At the DFT (r2SCAN) level, hexagonal SrZnSi [P6_3/mmc, no. 194] shows an incompressibility of 55 GPa.
At the r2SCAN+rVV10 level, NaLiCdSiSe4 [Pc] shows a magnetic moment of 0.0 μ_B/atom.
According to the study of a defect in DD-RSH-CAM (with r2SCAN's lattice and size correction), interstitial H in AgAlTe2 [I-42d] has a DD-RSH-CAM donor ionization energy of 1.36 eV, a defect acceptor ionization energy E_A − E_V from DD-RSH-CAM of 1.17 eV, a DD-RSH-CAM energy separation between the deepest defect level and the nearer of the VBM and CBM of 1.17 eV and a formation energy of interstitial H⁺ with the Fermi level at the valence band maximum (DD-RSH-CAM, H2 gas reference) of 0.88 eV.
At the DFT (r2SCAN) level, rhombohedral Li8ThO6 [R-3, no. 148] shows a density of 4.18 g/cm^3, an energy relative to competing phases of 59 meV per atom and an energy of cohesion of 4.74 eV per atom.
According to r2SCAN+rVV10, monoclinic KHf20HTe8 [Pm, no. 6] has a magnetic moment of 0.0 μ_B/atom.
According to DFT (r2SCAN), Ag2W2O7 [P-1] has a volume per atom of 14 Å³ per atom. In the lab, it shows a volume of 13.88 Å³/atom (diffraction).
At the HSE06+D3 level, CaCdIn(OH)S3 [R3m] shows a ΔE_f of -1.4 eV per atom.
At the r2SCAN+rVV10 level, the (11-2) face of triclinic Cs4Bi2O5 [P-1, no. 2] shows a γ_surf of 0.3 J/m^2.
At the r2SCAN+rVV10 level, the (0001) face of trigonal BiSb2Te3 [P-3m1, no. 164] shows a γ_surf of 0.2 J/m^2.
According to hybrid DFT (HSE06), monoclinic K6Tl3Hg10VS20 [C2, no. 5] has a calculated direct gap E_g^dir of 1.82 eV.
According to the study of adsorption in HSE06 (starting from r2SCAN's structures), the (111) face of orthorhombic ScNiC2 [Amm2, no. 38] has a DFT-HSE06 adsorption energy of atomic hydrogen of -1.49 eV.
At the DFT (r2SCAN) level, a neutral vacant N site in monoclinic CaHf4N6 [P2/m, no. 10] (N-rich) shows a formation energy of 3.8 eV.
At the r2SCAN+rVV10 level, rhombohedral silver thioaluminate [R-3m, no. 166] shows an incompressibility of 81 GPa.
According to DFT (r2SCAN), orthorhombic SrMgO2 [Pnma, no. 62] has a density of 4.33 g/cm^3, an energy relative to competing phases of 104 meV per atom and an energy of cohesion of 5.17 eV per atom.
According to r2SCAN+rVV10, defect chalcopyrite cadmium aluminum selenide [I-4, no. 82] has an energy gain upon hole self-trapping of 0.22 eV and a self-trapped hole (STH) level above E_v of 0.88 eV.
At the DFT (r2SCAN) level, trigonal Pd5B2 [P-3m1, no. 164] shows a calculated energy band gap of 0.0 eV. As measured, Pd5B2 (C2/c) has a band gap of 0 eV (metallic, no gap).
According to hybrid DFT (HSE06), orthorhombic Y3AlO6 [Cmc2_1, no. 36] has a magnetic moment of 0.0 μ_B/atom.
At the r2SCAN+U level, ZnFe7Si4O16 [Pc] shows a magnetic moment of 0.0 μ_B/atom.
According to hybrid DFT (HSE06), BaCdZnAs2 [Cmme] has a calculated energy band gap of 0.4 eV.
At the DFT (r2SCAN) level, cubic Ba6Si2O9S [Fm-3m, no. 225] shows a magnetic moment of 0.0 μ_B/atom.
At the r2SCAN, with faces that a learned potential relaxed and DFT didn't level, Fe4NiSb4 [I4/m] shows a 5 nm particle formation energy from slabs optimized with a machine learning potential rather than DFT of 0.200 eV per atom.
According to DFT (r2SCAN), tetragonal Ni3RhTe2 [P4mm, no. 99] has a ΔE_f of 0.0 eV per atom.
According to DFT (r2SCAN), trigonal SrBeSbH [P3m1, no. 156] has a volume per atom of 19 Å³ per atom.
At the DFT (r2SCAN) level, orthorhombic ScMoGe [Pnma, no. 62] shows a volume per atom of 17 Å³ per atom.
At the revTPSS level, trigonal Ni2Ga2Si [P3m1, no. 156] shows a volume per atom of 13 Å³ per atom.
According to DFT (r2SCAN), tetragonal MgCd2ZnS4 [I-42m, no. 121] has a ΔE_f of -1.1 eV per atom.
At the DFT (r2SCAN) level, Ag21Hg3Si7BO32 [R3] shows a shear modulus G of 22 GPa and a Young's modulus (Y) of 61 GPa.
According to band alignment (HSE06, as a correction to r2SCAN), the (010) face of triclinic barium divanadate [P-1, no. 2] has a HSE06 conduction band offset relative to cubic SiC of 1.71 eV, a valence-band discontinuity ΔE_v seen by holes from cubic SiC (HSE06 hybrid functional) of 1.31 eV and a minimum band offset relative to cubic SiC at the most stable surface (HSE06) of 1.31 eV.
At the DFT (r2SCAN) level, Hf3Ni4Si4 [Immm] shows a magnetic moment of 0.0 μ_B/atom.
At the the study of adsorption in HSE06 (starting from r2SCAN's structures) level, the (100) face of monoclinic palladium difluoride [P2_1/c, no. 14] (slab: large) shows a CO adsorption energy (HSE06) of -0.11 eV.
At the DFT (r2SCAN) level, the (131) face of monoclinic Zr2GeO6 [P2/c, no. 13] shows a γ_surf of 1.3 J/m^2.
According to RPBE, the (110) face of tetragonal Pd2PtAs [I-4, no. 82] has a DFT-RPBE adsorption energy E_ads of H of -0.33 eV.